DFT results

When a two-dimensional (2D) nanosheet of PdPtSe2S2 (in-plane εxx = εyy = -0.8%) is calculated with AM05, the conduction-band effective mass is 0.55 m_e.
We ran GGA-PBE on ideal β-cristobalite germanium(IV) oxide and found that its arithmetic mean of the Voigt and Reuss shear moduli is 31.40 GPa, its E_VRH is 85.93 GPa, its elastic tensor component C11 is 130.4 GPa, its elastic tensor component C12 is 98.10 GPa and its elastic tensor component C44 is 48.85 GPa. In the lab, GeO2 (amorphous, vitreous) shows a Young's modulus of 43.3 GPa (298 K). In the lab, GeO2 (tetragonal, P42/mnm) shows a shear modulus of 150 GPa.
We ran DFT-LDA on Si5C4Ge in R3m and found that its DOS within ~0.2 eV of EF is 0.209 states/eV per atom.
When GaIn2B3N6 in Cm is calculated with GGA-PBEsol, the hole effective mass mh* harmonically averaged over directions is 0.598 m_e.
We ran GGA-PBEsol on Co3MgO4 in P3m1 (remark: not the ground state) and found that its cell volume per atom is 11.2 Å3/atom.
When AlB2-type hafnium diboride (at p = 16 GPa) is calculated with GGA-PBE, the lowest optical phonon frequency at Γ (imaginary shown as negative) is 473.4 cm⁻¹.
We ran GGA-PBEsol on body-centered tetragonal zinc monoxide and found that its cell volume per atom is 12.3 Å3/atom. When ZnO (P63mc) is measured, the volume is 11.90 Å³/atom (293 K, diffraction).
When willemite-II trisilicon tetranitride is calculated with PET-MAD-S 1.6+D3(BJ) (machine-learned potential), the cell volume per atom is 9.5 Å3/atom. Experimentally, Si3N4 (P63/m) has a volume of 10.39 Å³/atom (200 K, diffraction).
When TaVB2 in R-3m is calculated with PET-OMat-S (machine-learned potential), the cell volume per atom is 11.0 Å3/atom.
We ran GGA-PBE on Cs4ClBr3 in Cmmm ((001) biaxial strain, ε = -1.5%) and found that its computed minimum direct band gap is 4.446 eV.
We ran MEAM (force field) on Fe3Co in C2/m (remark: doubtful) and found that its compression modulus is 188 GPa.
When a two-dimensional (2D) nanosheet of NbS2 (niobium(IV) sulfide) is calculated with DFT-LDA, the DOS within ~0.2 eV of EF is 0.845 states/eV per atom.